Formula, Symmetry, Case, Method, Remark, Result, expt.
HfZrSi2Se8, I-4m2, -, r²SCAN, -, CBM effective mass 0.23 m_e, -
indium gallium telluride (InGaTe2), I222, under biaxial strain of -1% in the (010) plane, GGA-PBE, -, volume 30.6 Å^3/atom, -
SnF4 (tin(IV) fluoride), I4/mmm, -, SCAN, -, directionally averaged hole effective mass (harmonic mean) 3.070 m_e, -
Ta2Nb3TiC6, Pm, -2.4% uniaxial strain along [010], r²SCAN, -, maximum distance from Ta to its first-shell neighbors 2.245 angstrom; mean transverse strain ε_trans 0.547 %, -
Sc-Nb-Mn-Co compound ScNbMnCo, P4mm, keeping the ScVMnCo lattice, GGA-PBE, -, average Fermi velocity 2.836 10⁵ m/s, -
magnesium tin zinc oxide (Mg2SnZnO4), I4mm, at a pressure of 2 GPa, GGA-PBEsol, doubtful, directionally averaged hole effective mass (harmonic mean) 1.453 m_e, -
NbWTe4, P-6m2, -, GGA-PBE, doubtful: it includes the strain energy of another functional's geometry, ΔEf -0.29 eV/atom, -
spinel tin nitride, -, -, WC, doubtful: it includes the strain energy of another functional's geometry, energy relative to the P31c phase -207.6 meV/atom, -
RbPbBr3, Pm-3m, at 2 GPa, PET-OMat-S (machine-learned potential), -, volume 39.2 Å^3/atom, -
In2Ga2SSe3, P3m1, +2% biaxial strain in the (0001) plane, PBE+D3(BJ), -, volume 26.7 Å^3/atom, -
indium gallium aluminum antimonide (In2GaAlSb4), Pm, -, PET-OMAD-S (machine-learned potential), -, volume 31.6 Å^3/atom, -
BN (boron nitride), P-6m2, "+4.5% biaxial strain parallel to (0001), zero out-of-plane strain", rev-vdW-DF2, without LO-TO splitting, highest-frequency Γ mode without LO–TO splitting 1113 1/cm, "unstrained BN (hexagonal, AA' stacking, P63/mmc): highest zone-centre phonon 1367 cm⁻¹ (infrared spectroscopy)"
fcc molybdenum, -, -, GGA-PBEsol, doubtful: the cell is unstable against strain in DFT, c11 124.7 GPa; c12 322.6 GPa; c44 3.10 GPa, -
Rb2Li2AsBr, R3m, -, PET-MAD-S 1.6 (machine-learned potential), -, ΔEf -0.84 eV/atom, -
Mn-Co-Ga-Sn compound Mn3Co6Ga2Sn, P-3m1, -3.6% uniaxial strain parallel to [0001], RPBE, -, density of states within about 0.4 eV of the Fermi energy 0.503 states/eV per atom; highest spin magnetic moment among all atomic sites 2.803 Bohr magnetons, -
lanthanum indium carbide (La3InC), Pm-3m, -, GGA-PBEsol, -, ρ 6.547 g/cm³; ⟨dNN⟩ 2.797 angstrom; a-axis length 5.166 angstrom; ⟨d⟩ from the La site to its 2 NNs 2.583 angstrom, a = 5.2 Å (powder X-ray diffraction)
Ga2TeS, P4/mmm, at a pressure of 4 GPa, AM05, -, density of states within about 0.2 eV of the Fermi energy 0.302 states/eV per atom; average Fermi velocity 9.734 10⁵ m/s, -
lithium magnesium niobium oxide (Li2MgNb2O7), I4/mmm, -, SevenNet-l3i5 (machine-learned potential), without LO-TO splitting, highest-frequency Γ mode without LO–TO splitting 751 1/cm, -
SnSi2, Cm, -, PET-OMat-S (machine-learned potential), -, volume 25.1 Å^3/atom, -
monoclinic indium monoselenide, C2/m, under biaxial strain of +1.5% in the (010) plane, PBE+D3(BJ), -, computed Eg 0.47 eV, "unstrained InSe (γ, R3m): band gap 1.26 eV (single crystal, 300 K, direct)"
TiN (titanium nitride), -, +0.5% uniaxial strain parallel to [110], MEAM (force field), without LO-TO splitting, highest-frequency Γ mode without LO–TO splitting 548 1/cm, -
zirconium tantalum carbide (ZrTaC2), P4/mmm, -, GGA-PBEsol, -, volume 11.7 Å^3/atom, -
Ga3PAs2, Cm, -, GGA-PBEsol, -, volume 21.8 Å^3/atom, -
PbSnO3 (lead metastannate), Pm-3m, keeping the PbTiO3 lattice, RPBE, -, CBM effective mass 0.31 m_e, -
SnSeTe, -, 2D sheet, WC, doubtful, electron work function 5.31 eV, -
BiSbO4 (bismuth antimonate), Cmmm, -, HSE06@PBE, -, computed Eg 1.84 eV, -
rutile tungsten dioxide, P42/mnm, -, TPSS, -, density of states within about 0.2 eV of the Fermi energy 0.289 states/eV per atom, -
Mo2Pt, R32, -, MACE-MPA-0 (machine-learned potential), without LO-TO splitting, highest-frequency Γ mode without LO–TO splitting 132 1/cm, -
TlSbHf2O6, Amm2, -, MACE-MPA-0 (machine-learned potential), -, wavenumber of the lowest-lying optical phonon at the Brillouin zone centre (negative if imaginary) -53.46 1/cm, -
strontium lanthanum niobium oxide (Sr2LaNbO6), Pmm2, -, GGA-PBEsol, -, CBM effective mass 0.55 m_e, -
vanadium niobium nitride (VNb3N4), R-3m, at a pressure of 8 GPa, GGA-PBE, -, density of states within about 0.2 eV of the Fermi energy 0.599 states/eV per atom, -
Li-Ag-Sn compound Li3Ag3Sn2, Pmm2, -, GGA-PBEsol, -, wavenumber of the lowest-lying optical phonon at the Brillouin zone centre (negative if imaginary) 75.87 1/cm, -